Simulation summary

| compound | space group | method | remark | result | measured |
|---|---|---|---|---|---|
| zircon-type YbVO4 | - | HSE06 | - | computed band gap 4.49 eV | band gap 3.79 eV (optical absorption) |
| Ir2Si3 | #194 | G₀W₀@r2SCAN | - | lifetime of electrons at 2 eV by G0W0 10.7 fs; inelastic mean free path of electrons at 2 eV by G0W0 8.1 nm; inelastic mean free path of electrons at 5 eV by G0W0 1.9 nm; lifetime of holes at 2 eV by G0W0 10.4 fs; inelastic mean free path of holes at 2 eV by G0W0 2.6 nm | - |
| Tb3Pd4As4 | Immm | r²SCAN | - | formation energy -1.15 eV per atom | - |
| MgNiBe4 | #216 | r²SCAN | - | density 3.45 g/cm³; cohesive energy 3.78 eV/atom; states at Fermi level 0.102 per eV per atom | - |
| Ni2BeSi2 | #164 | r²SCAN | - | phonon-limited resistivity at 300 K along the best direction in r2SCAN 6.13 μΩ cm; ratio of the highest to the lowest resistivity by direction in r2SCAN 1.22; phonon-limited resistivity at 77 K by Ziman's formula in r2SCAN 0.51 μΩ cm; rise of the phonon-limited resistivity with temperature at 300 K 0.431 % per K; Drude lifetime of the electrons at 300 K in r2SCAN 24.7 fs; plasma energy in r2SCAN 5.33 eV | - |
| FeCo3Ni4 | #139 | r²SCAN | - | computed band gap 0.00 eV | - |
| Ba2La4CuPtO10 | Cmmm | r2SCAN+U | without scattering by spins | lattice thermal conductivity along a at 300 K by the Boltzmann equation in r2SCAN+U 2.42 W/(m K); lattice thermal conductivity along b at 300 K by the Boltzmann equation in r2SCAN+U 2.35 W/(m K); lattice thermal conductivity along c at 300 K by the Boltzmann equation in r2SCAN+U 2.87 W/(m K); lattice thermal conductivity in its best direction at 300 K by the Boltzmann equation in r2SCAN+U 2.87 W/(m K); mean lattice thermal conductivity with one isotope of each element at 300 K by the Boltzmann equation in r2SCAN+U 2.55 W/(m K) | - |
| Ca2HfO4 | #55 | r²SCAN | - | magnetic moment 0.00 μB per atom | - |